## NaPbCoH6 in F-43m
optB88-vdW results
calculated energy gap: 1.4 eV

## wurtzite InAs in P63mc
HSE06 results
calculated energy gap: 0.5 eV
measured: InAs (wurtzite, P63mc): band gap 0.48 eV (nanostructure, 10 K, polarized photocurrent spectroscopy)

## In2SnBr2I4 in C2/m
r2SCAN results
hole eff. mass (directional harmonic avg.): 1.120 m_0

## Hg4SSe2Te in Pmm2, at a pressure of 2 GPa
SevenNet-l3i5 (machine-learned potential) results
volume per atom: 30 Å³ per atom

## Bi2SbTe3 in P-3m1, uniaxial strain ε = -1.5% along [0001]
r²SCAN+D3(BJ) results
calculated energy gap: 0.0 eV

## Mn6NiBi2 in P-62m, (10-10) biaxial strain, ε = -3%
MACE-MPA-0 (machine-learned potential) results
strain energy Es: 7.051 meV atom⁻¹
average in-plane normal stress (+ tensile, − compressive): -2.382 GPa

## RaCaScPO6 in F-43m
HSE06 results
calculated energy gap: 5.4 eV

## PbZn3SSe3 in P3m1, on the lattice of PbCd3SSe3
HSE06 results
electron effective mass m*: 0.26 m_0

## hexagonal GaP, strained +1.5% in shear between [1-100] and [0001]
HSE06 results
calculated energy gap: 2.2 eV
measured: GaP (wurtzite, P63mc): band gap 2.13 eV (nanostructure, 4 K)

## Co2AlSn2 in P-3m1, +2% biaxial strain in the (10-10) plane
HSE06 results
electronic density of states near the Fermi level (within about 0.2 eV): 0.248 states/eV per atom
strain energy Es: 9.811 meV atom⁻¹
average in-plane normal stress (+ tensile, − compressive): 4.894 GPa

## CoRhAs2 in Pmn21
LDA results
remark: doubtful: it includes the strain energy of another functional's geometry
enthalpy of formation: -0.4 eV/atom

## KTaO3 in Pm-3m
MACE-MPA-0 (machine-learned potential) results
volume per atom: 13 Å³ per atom
measured: volume 12.69 Å³/atom (298 K, diffraction)

## BaCdGeS4 in P21/m
PET-OMAD-S (machine-learned potential) results
volume per atom: 24 Å³ per atom

## spinel CuCr2Te4, tetrahedral spin order
LDA results
magnetic moment: 0.0 μB/atom
measured: CuCr2Te4 (spinel, Fd-3m): saturation moment per atom 0.704 μB (4 K)

## Pb2HgSnS4 in Pmm2
HSE06 results
electronic density of states near the Fermi level (within about 0.2 eV): 0.051 states/eV per atom

## Sc4PdAg3 in P4/mmm
LAK results
electronic density of states near the Fermi level (within about 0.2 eV): 0.696 states/eV per atom

## Co4PdCu in P-6
PBEsol+SOC results
electronic density of states near the Fermi level (within about 0.2 eV): 0.965 states/eV per atom
maximum spin magnetic moment on a single atom: 1.720 μB
maximum absolute m_orb over all atomic sites: 0.075 μB

## SmSF in P4/nmm, at a pressure of 16 GPa
r²SCAN+SOC results
magnetic moment: 1.7 μB/atom

## ClF5 in Cmc21
LDA results
calculated lowest direct bandgap: 3.900 eV

## AgAlTe2 in I-42d, -1.5% biaxial strain in the (100) plane
HSE06 results
electron effective mass m*: 0.14 m_0

## Mn2CoFe3 in Cmmm
PBEsol results
ρ: 9.273 g/cm3
average nearest-neighbour interatomic distance: 2.411 Å
unit-cell parameter a: 3.430 Å
cell length b: 10.27 Å
unit-cell edge length c: 3.422 Å
mean distance d_avg of the 12 nearest atoms from the Fe site: 2.421 Å

## zircon-type YbAsO4, uniaxial strain ε = +3% along [001]
PBEsol results
remark: doubtful
hole eff. mass (directional harmonic avg.): 2.527 m_0

## Li2TlAsS4 in I-42m
LDA results
min. optical phonon freq. at Γ (imag. as negative): 50.06 cm-1
E_onset (α = 10 μm⁻¹): 2.409 eV
spectral reflectance at 589 nm: 27.33 %
index of refraction at 589 nm: 3.157
absorption index k at 589 nm: 0.311
index of refraction at 193 nm: 1.641

## IrNi4 in I4/mmm
HSE12s results
magnetic moment: 0.9 μB/atom